DFT results

δ-AuSn (space group P63/mmc), at 2 GPa by PBE+D3(BJ) => DOS within ~0.2 eV of EF 0.326 states/eV per atom, mean Fermi velocity ⟨vF⟩ 11.48 10⁵ m/s
LiPt (space group P-6m2) by GGA-PBE (remark: doubtful) => DOS within ~0.2 eV of EF 0.310 states/eV per atom
B2 MgAg (space group Pm-3m), on the lattice of MgHg by LDA => DOS within ~0.2 eV of EF 0.295 states/eV per atom, mean Fermi velocity ⟨vF⟩ 12.51 10⁵ m/s
hexagonal close-packed zinc by r²SCAN => DOS within ~0.2 eV of EF 0.176 states/eV per atom, mean Fermi velocity ⟨vF⟩ 15.42 10⁵ m/s
TaAl2 (space group Fmmm), on the lattice of TaW2 by GGA-PBEsol => DOS within ~0.2 eV of EF 0.510 states/eV per atom, mean Fermi velocity ⟨vF⟩ 6.717 10⁵ m/s
AlB2-type scandium diboride (space group P6/mmm, No. 191) by GGA-PBEsol => DOS within ~0.2 eV of EF 0.307 states/eV per atom, mean Fermi velocity ⟨vF⟩ 6.067 10⁵ m/s, modulus of rigidity (Hill average) 203.2 GPa, Hill-averaged Young's modulus 455.5 GPa, C11 513.4 GPa, C12 49.64 GPa; vs experimental value: Young's modulus = 480 GPa (experiment quoted from Levchenko et al.)
YHg₂ (space group P6/mmm, No. 191), at the lattice parameters of LaHg₂ by MS2 => DOS within ~0.2 eV of EF 0.640 states/eV per atom, mean Fermi velocity ⟨vF⟩ 5.943 10⁵ m/s
TiNb2Al (space group P4/mmm) by LDA (VWN) => DOS within ~0.2 eV of EF 1.014 states/eV per atom, mean Fermi velocity ⟨vF⟩ 2.695 10⁵ m/s
TaTiC (space group R3m, No. 160) by LAK => DOS within ~0.2 eV of EF 0.632 states/eV per atom, mean Fermi velocity ⟨vF⟩ 3.905 10⁵ m/s
Ga₂PAs (space group R-3m, No. 166), at the lattice parameters of Al₂PAs by LDA => DOS within ~0.2 eV of EF 0.446 states/eV per atom, mean Fermi velocity ⟨vF⟩ 8.539 10⁵ m/s
cadmium oxide (CdO) (space group Fm-3m, No. 225) by TPSS (remark: doubtful) => DOS within ~0.2 eV of EF 0.041 states/eV per atom
Li₂AuGe (space group F-43m, No. 216) by WC => DOS within ~0.2 eV of EF 0.255 states/eV per atom, mean Fermi velocity ⟨vF⟩ 9.820 10⁵ m/s